First-principles data

formula & space group & system & method & result & measured \\
\hline
GaInN$_2$ & No. 156 & - & DFT-PBEsol & cell length a 3.351 Å; unit cell dimension c 5.493 Å; density ρ 6.609 g/cm3; mean nearest-neighbour (NN) spacing 1.993 Å; smallest first-neighbour distance of indium 2.099 Å; longest In–X distance (X = first-shell neighbor) 2.166 Å & - \\
niobium & No. 229 & - & DFT-PBEsol & cell length a 3.270 Å; density ρ 8.823 g/cm3; mean nearest-neighbour (NN) spacing 2.832 Å; mean Nb–neighbor distance (8 nearest neighbors) 2.832 Å & a = 3.302 Å, density = 8.57 g/cm³ (at STP) \\
CdCl2-type cadmium bromide & No. 166 & 2 GPa & PBE+D3(BJ) & cell length a 3.932 Å; unit cell dimension c 18.07 Å; density ρ 5.607 g/cm3; mean nearest-neighbour (NN) spacing 2.769 Å; smallest first-neighbour distance of bromine 2.769 Å; longest Br–X distance (X = first-shell neighbor) 2.769 Å & CdBr2 (C19, R-3m) at ambient pressure: density = 5.192 g/cm³; CdBr2 (R-3m) at ambient pressure: a = 3.95 Å \\
half-Heusler titanium nickel tin & - & - & DFT-PBEsol & cell length a 5.868 Å; density ρ 7.403 g/cm3; mean nearest-neighbour (NN) spacing 2.541 Å; mean Ti–neighbor distance (4 nearest neighbors) 2.541 Å & a = 5.937 Å (diffraction), density = 7.14 g/cm³ (AgAsMg type, powder, X-ray density) \\
Zn$_3$MgO$_4$ & No. 215 & - & DFT-PBEsol & cell length a 4.553 Å; density ρ 5.003 g/cm3; mean nearest-neighbour (NN) spacing 1.968 Å & - \\
niobium monoxide & No. 221 & 3 GPa & DFT-PBEsol & cell length a 4.173 Å; density ρ 7.467 g/cm3; mean nearest-neighbour (NN) spacing 2.086 Å; smallest first-neighbour distance of oxygen 2.086 Å; longest O–X distance (X = first-shell neighbor) 2.086 Å; relative volume change -1.110 % & NbO (Pm-3m) at ambient pressure: density = 7.3 g/cm³ (X-ray); NbO (cubic, Pm-3m) at ambient pressure: a = 4.211 Å \\
InNaSe$_2$ & No. 166 & -2.4% equibiaxial strain in (0001) & DFT-PBEsol & cell length a 3.874 Å; unit cell dimension c 21.22 Å; density ρ 5.342 g/cm3; mean nearest-neighbour (NN) spacing 2.795 Å; smallest first-neighbour distance of sodium 2.977 Å; longest Na–X distance (X = first-shell neighbor) 2.977 Å & unstrained InNaSe2 (CsCl2I type, R-3m): a = 3.972, c = 20.89 Å \\
AlScN$_2$ & No. 156 & - & DFT-PBEsol & cell length a 3.327 Å; unit cell dimension c 5.117 Å; density ρ 3.383 g/cm3; mean nearest-neighbour (NN) spacing 1.940 Å & - \\
boron nitride & No. 42 & - & rev-vdW-DF2 & cell length a 2.514 Å; unit cell dimension b 6.597 Å; unit cell dimension c 4.348 Å; density ρ 2.286 g/cm3; mean nearest-neighbour (NN) spacing 1.450 Å & BN (phase not stated): density = 2.25 g/cm³ (300 K) \\
ScAu2Al & Fm-3m & - & DFT-PBEsol & cell length a 6.508 Å; density ρ 11.23 g/cm3; mean nearest-neighbour (NN) spacing 2.818 Å & a = 6.53 Å \\
IrNb$_3$ & No. 223 & - & DFT-PBEsol & cell length a 5.113 Å; density ρ 11.70 g/cm3; mean nearest-neighbour (NN) spacing 2.632 Å & a = 5.131 Å (diffraction), density = 11.52 g/cm³ \\
Zn$_2$STe & No. 156 & - & DFT-PBEsol & cell length a 4.036 Å; unit cell dimension c 6.645 Å; density ρ 5.146 g/cm3; mean nearest-neighbour (NN) spacing 2.399 Å; smallest first-neighbour distance of tellurium 2.561 Å; longest Te–X distance (X = first-shell neighbor) 2.631 Å & - \\